Computed values

r²SCAN gives InNTi2 (R-3m, #166) an interband ε2 at 3 eV of 14 and an interband ε2 at 5 eV of 9.8.
r2SCAN+rVV10 predicts that Sr4Rh2CuZn (P-6m2) has a reflectance at a wavelength of 450 nm of 45 %, a reflectance at a wavelength of 550 nm of 51 %, a reflectance at a wavelength of 633 nm of 46 % and a reflectance at a wavelength of 650 nm of 45 %.
r²SCAN gives Fe7Ni (I4/mmm, #139) an on-site magnetic moment m_Ni of 1.08 μB.
r2SCAN+U predicts that FeK3O3 (C2/m, #12) has a CBM effective mass of 0.97 mₑ.
r²SCAN predicts that Ag2CaF4 (Cmmm, #65) has a volume of 17.1 Å³/atom.
r²SCAN gives Al2Ga2Nd (I4/mmm, #139) a number of 5d electrons per neodymium atom in filled states of 2.3, an occupied Nd 5d band center relative to the Fermi level of -2.47 eV, a number of 4s electrons per gallium atom in filled states of 1.0, an occupied Ga 4s band center relative to the Fermi level of -7.18 eV, a number of 4p electrons per gallium atom in filled states of 2.3 and an occupied Ga 4p band center relative to the Fermi level of -3.54 eV.
r2SCAN+U predicts that iron(II) orthogermanate (I41/a, #88) has a number of 3d electrons per iron atom in filled states of 6.2, an occupied Fe 3d band center relative to the valence band maximum of -3.57 eV, a number of 4s electrons per germanium atom in filled states of 0.6, an occupied Ge 4s band center relative to the valence band maximum of -9.16 eV, a number of 4p electrons per germanium atom in filled states of 1.0 and an occupied Ge 4p band center relative to the valence band maximum of -6.16 eV.
r2SCAN+U predicts that magnesium ferrite (Cmcm, #63) has a ∂Eg/∂p of -12.0 meV/GPa, a theoretical slope of Eg versus the natural logarithm of volume of 2.29 eV, a theoretical volume deformation potential of the minimum direct band gap of 2.29 eV, a normalized volume derivative of the magnetic moment, (V/M)(dM/dV) of 0.09 and an inverse volume compressibility of 191 GPa. When MgFe2O4 (inverse spinel, Fd-3m) is measured, the bulk modulus is 182 GPa (powder).
r²SCAN predicts that NiS4SrU (P21/m, #11) has a free-carrier plasma frequency of 1.94 eV, an rms electron group velocity at EF of 2.29 ×10⁵ m/s, a λ × ρ0 of 43.9 ×10⁻¹⁶ Ω m², a plasma frequency along the direction where it is lowest of 0.43 eV, a highest plasma frequency ωp in any direction of 3.17 eV and a ρλ along the most favorable axis of 21.3 ×10⁻¹⁶ Ω m².
r²SCAN predicts that O7P2Pb (P21, #4) has a ⟨V_Bader⟩(Pb) of 13.2 Å^3, a ⟨V_Bader⟩(P) of 2.8 Å^3 and a ⟨V_Bader⟩(O) of 16.5 Å^3.
HSE06 gives Co5Mn3O16 (Cm, #8) a magnitude of the largest Mn magnetic moment within atomic spheres of 2.59 μB and a magnitude of the largest Co magnetic moment within atomic spheres of 1.04 μB.
r2SCAN+U predicts that GaMnMoO6 (P42nm, #102) has a depth of the opposite-spin VBM below the overall VBM of 0.73 eV and an opposite-spin conduction band edge above the CBM of 0.72 eV.
r2SCAN+rVV10 gives Br6CsHfTl (P-31c, #163) an average Cs Bader charge of 0.87 e, an average Tl Bader charge of 0.73 e, an average Hf Bader charge of 2.34 e and an average Br Bader charge of -0.65 e.
r2SCAN+rVV10 gives InOSr3 (C2/c, #15) a G of 12.3 GPa, an E of 32.2 GPa, a Poisson ratio of 0.31, a mass per unit volume of 4.11 g cm⁻³, an inverse volume compressibility of 28.1 GPa and an elastic anisotropy (universal index) of 1.9.
r²SCAN predicts that Al6LaY (R3m, #160) has an average La Bader charge of 1.06 e, an average Y Bader charge of 1.45 e and an average Al Bader charge of -0.42 e.
r²SCAN gives NiZr4 (I4/mmm, #139) a nearest-neighbour Zr–Ni distance of 2.78 Å and a closest Zr–Zr contact distance of 3.16 Å.
r2SCAN+rVV10 predicts that MnSbSe4 (C2/m) has a free-carrier plasma frequency of 2.12 eV, an rms electron group velocity at EF of 3.99 ×10⁵ m/s, a λ × ρ0 of 48.5 ×10⁻¹⁶ Ω m², a plasma frequency along the direction where it is lowest of 0.78 eV, a highest plasma frequency ωp in any direction of 2.97 eV and a ρλ along the most favorable axis of 28.9 ×10⁻¹⁶ Ω m².
r²SCAN predicts that MgInAlO4 (P4122) has an elastic modulus c11 of 316 GPa, an elastic modulus c12 of 82.0 GPa, an elastic modulus c13 of 156 GPa, an elastic modulus c33 of 220 GPa, an elastic modulus c44 of 120 GPa and an elastic modulus c66 of 41.4 GPa.
r²SCAN predicts that Mg23SnY6 (Fm-3m, #225) has a number of 4d electrons per yttrium atom in filled states of 2.6, an occupied Y 4d band center relative to the Fermi level of -1.25 eV, a number of 5s electrons per tin atom in filled states of 1.4, an occupied Sn 5s band center relative to the Fermi level of -7.31 eV, a number of 5p electrons per tin atom in filled states of 3.4 and an occupied Sn 5p band center relative to the Fermi level of -1.90 eV.
r²SCAN predicts that AuC2Hf4N (R-3m, #166) has a G of 131 GPa, an E of 325 GPa, a Poisson ratio of 0.24, a mass per unit volume of 13.9 g cm⁻³, an inverse volume compressibility of 209 GPa and an elastic anisotropy (universal index) of 0.16.
r²SCAN predicts that InLa12Si6 (Im-3, #204) has an average La Bader charge of 1.01 e, an average In Bader charge of -2.19 e and an average Si Bader charge of -1.52 e.
r2SCAN+U predicts that Co2InO6Sn (R3, #146) has a CBM effective mass of 0.35 mₑ.
r2SCAN shifted to the HSE06 gap gives Cu2FeS4Si (I-42m, #121) a theoretical onset–gap separation (E_onset − E_gap) of 0.28 eV, an E_onset (direct absorption, α = 10/μm) of 3.04 eV, a 589 nm absorption coefficient due to k-conserving transitions of 0.00 per μm and an ideal solar cell efficiency for a 0.5 μm thick absorber with direct absorption only of 7.2 %.
r²SCAN gives ordered Zr0.75Ti0.25 (Pmmn, #59) a CIELAB lightness L* of 83, a CIELAB a* of 0.00, a b* value of 1 and a C* value in CIELAB color space of 1.
r²SCAN predicts that V2Ni2Ga (Cmmm) (remark: metallic, and in good metals electrons carry most of the heat) has a B/G of 3.58, a compressional wave velocity of 5.42 km/s, a S-wave velocity VS of 2.45 km/s, an average sound velocity of 2.76 km/s, a characteristic Debye temperature Θ of 356 K and a κ_min of 1.1 W/m·K.
r²SCAN predicts that YSc2 (Cm) has a net magnetic moment μ of 0.68 μ_B/atom.
r²SCAN predicts that ThTaN3 (Pm-3m) has a B/G of 1.72, a compressional wave velocity of 6.35 km/s, a S-wave velocity VS of 3.64 km/s, an average sound velocity of 4.04 km/s, a characteristic Debye temperature Θ of 508 K and a κ_min of 1.4 W/m·K.
r2SCAN+U shifted to the HSE06 gap gives F3Mn2O (Pnma, #62) an a-axis refractive index at 589 nm of 1.81, a refractive index along the b axis at 589 nm of 2.06 and an index of refraction for c-polarized light (589 nm) of 1.63.
r²SCAN predicts that Cu2Ga2LaY (P-3m1, #164) has a number of 5d electrons per lanthanum atom in filled states of 2.0, an occupied La 5d band center relative to the Fermi level of -1.92 eV, a number of 4f electrons per lanthanum atom in filled states of 0.1, an occupied La 4f band center relative to the Fermi level of -1.22 eV, a number of 4d electrons per yttrium atom in filled states of 2.2 and an occupied Y 4d band center relative to the Fermi level of -2.34 eV.
r2SCAN shifted to the HSE06 gap+SOC gives Cl4CsPbRb (I4mm, #107) a static refractive index n(0) of 1.80, a high-frequency dielectric constant of 3.25, a real part of the complex refractive index at 589 nm of 1.92, a long-wavelength birefringence of 0.062, a birefringence at a wavelength of 589 nm of 0.154 and an E_onset (direct absorption, α = 1/μm) of 2.42 eV.
r²SCAN gives Pu2C3-type lutetium sesquicarbide a closest C–C contact distance of 1.34 Å and a nearest-neighbour Lu–C distance of 2.42 Å.
r²SCAN predicts that MnSi4Ti (P2, #3) has a Ti 3d projected DOS at the Fermi level (states/eV per Ti atom) of 0.76, a Mn 3d projected DOS at the Fermi level (states/eV per Mn atom) of 0.69 and a Si 3p projected DOS at the Fermi level (states/eV per Si atom) of 0.12.